Calculated properties

* Pt2B (space group P63/mmc): LDA+SOC density of states within about 0.2 eV of the Fermi level 0.564 states/eV per atom
* Al7P2AsSb4 (space group R3m), cell parameters taken from Ga7P2AsSb4: DFT-PBEsol calculated smallest direct gap 0.336 eV
* Heusler NbCo2Al (space group Fm-3m): SCAN density of states within about 0.2 eV of the Fermi level 0.206 states/eV per atom, mean Fermi velocity 4.738 10⁵ m/s, spin polarisation near the Fermi level 99.94 %, largest spin moment on one atom 1.195 μB; vs experiment: ordered moment 0.67 μB (for Co)
* CuHg2AlSe4 (space group I-42m): evGW0@r2SCAN calculated smallest direct gap 0.451 eV
* Fe3Co4Ni5 (space group P4/mmm): MACE-MPA-0 (machine-learned potential) bulk modulus 185 GPa
* Mg2RhAl3 (space group R-3m), pressurized to 10 GPa: MVS calculated band gap 0.0 eV
* Co4Ga (space group I4/m): MACE-MPA-0 (machine-learned potential) (remark: without LO-TO splitting) top optical phonon 210 cm-1
* ordered Mg0.5Cd0.5Zn2Rh4Ge (space group I4/mmm): DFT-HSE06 volume 14 Å³/atom